Simulation summary

hexagonal Zr₃CuAl₃Ge₂ [P-62m] by PBEsol => incompressibility 130 GPa
tetragonal Sr₂SbH [P4/nmm] by LDA => calculated VBM–CBM gap 0.71 eV
monoclinic C₂F₆S [P2₁/m], at 1 GPa by r2SCAN+D3(BJ) => mean atomic volume 12.5 Å³ per atom
rhombohedral Na₂SrPbI₆ [R3] by PBEsol => elastic stiffness constant C13 13.46 GPa, elastic stiffness constant C33 21.72 GPa, elastic stiffness constant C44 6.88 GPa, ν (Hill average) 0.356, longitudinal sound velocity v_l (polycrystalline) 2.234 km/s, polycrystalline transverse sound velocity 1.055 km/s
cubic AcSCl [F-43m], +1% biaxial strain in the (111) plane, other dimensions held by PET-OMat-S (machine-learned potential) => min. optical phonon freq. at Γ (imag. as negative) 134.6 1/cm
Cu2ZnGeTe4 [I-4], -0.5% biaxial strain in the (001) plane by r²SCAN => strain energy 0.319 meV per atom, average in-plane stress (tensile positive) -0.376 GPa
orthorhombic tungsten trioxide [Pbcn], at 9 GPa by r2SCAN-L => calculated VBM–CBM gap 1.85 eV [lab value: WO3 (phase not stated) at ambient pressure: band gap 2.8 eV (indirect, approximate)]
tetragonal K₂NaTaO₈ [I-42m] by PBEsol (remark: without LO-TO splitting) => highest-frequency Γ mode without LO–TO splitting 889 1/cm
vanadium aluminum carbide MAX phase [P6₃/mmc] by PBEsol => phonon-limited in-plane resistivity ρ_ab at 300 K 12.22 μΩ·cm, c-axis ρ_e-ph at 300 K 47.69 μΩ·cm, electron-phonon coupling constant λ 0.258, conduction-electron mean free path at 300 K 8.124 nm [lab value: resistivity 80 μΩ cm (polycrystal, 295 K, four-probe), resistivity 26 μΩ cm (295 K)]
cubic TaRuRhGa [F-43m], on the lattice of ZrRuRhGa by HSE06 => min. optical phonon freq. at Γ (imag. as negative) 121.2 1/cm
Fr2PdH6 [Fm-3m] by r2SCAN+SOC => CBM effective mass 1.07 m₀
triclinic MgZn₅S₂Se₂Te₂ [P1] by PBEsol => highest Γ-point phonon frequency of the simulation cell 354.1 1/cm, energy of mixing ΔE_mix (reference states: Zn₃SSeTe and Mg₃SSeTe, both in space group Cm) 18.12 meV per atom
triclinic Sr₂TlInBr₂Cl₄ [P1] by vdW-DF-cx (remark: doubtful: it relaxed to a cell whose proportions differ from the given one's by over 8%) => mean atomic volume 33.7 Å³ per atom
MgScB4 [Pmmm], 1 + 1 superlattice by r²SCAN => mass density 3.183 g/cm^3, average distance from each atom to its closest neighbor 2.018 Å, length of lattice vector a 3.117 Å, cell parameter along the b axis 3.523 Å, length of lattice vector c 5.345 Å, mean Mg–neighbor distance (12 nearest neighbors) 2.505 Å
zircon-type ScVO4 [I41/amd] by HISS => calculated lowest direct bandgap 5.059 eV [lab value: optical gap 3.49 eV (77 K, lowest band of the luminescence excitation spectrum)]
cubic NbRh₃ [Pm-3m] by HISS => density of states N(E) averaged over approximately E_F ± 0.2 eV 0.318 states/eV per atom, avg. Fermi velocity v_F 7.386 10⁵ m/s